DFT results

Experiment gives Be3Al2Si6O18 (P6/mcc) a static permittivity of 6.31 (beryl, at about 100 Hz, electrostatic force method). revPBE gives Be3Al2Si6O18 (P6/mcc) a static dielectric constant κ of 5.7.
When AlN (P63mc) is measured, the static permittivity is 8.5 (hexagonal). r²SCAN+D4 gives aluminium nitride (AlN) a static dielectric constant κ of 8.1.
Measurements on GaS (P63/mmc) find a static permittivity of 8.63 (average over crystal directions). RPBE gives beta-gallium monosulfide (P6_3/mmc) (remark: it relaxed far from the starting structure) a static dielectric constant κ of 6.9.
In the lab, KMgF3 (Pm-3m) shows a static permittivity of 5.39 (single crystal, infrared reflectivity at room temperature). r²SCAN+D3 predicts that perovskite potassium trifluoromagnesate has a static dielectric constant κ of 6.0.
As measured, CdSe (P63mc) has a static permittivity of 10.6 (hexagonal, 298 K). DFT-r2SCAN gives wurtzite cadmium(II) selenide (P6_3mc) a static dielectric constant κ of 9.8.
Experiment gives CsPbBr3 (Pnma) a static permittivity of 20.5 (MHz dielectric measurement). DFT-r2SCAN predicts that orthorhombic caesium lead bromide (Pnma) has a static dielectric constant κ of 21.3.
Measurements on CaF2 (Fm-3m) find a static permittivity of 6.8 (at 100 kHz). r²SCAN+D4 predicts that CaF2 (Fm-3m) has a static dielectric constant κ of 7.1.
In experiments on BaGd2CuO5 (Pnma), the static permittivity is 16 (ceramic, microwave frequency). PBE+D3 predicts that BaGd2CuO5 (Pnma) has a static dielectric constant κ of 23.4.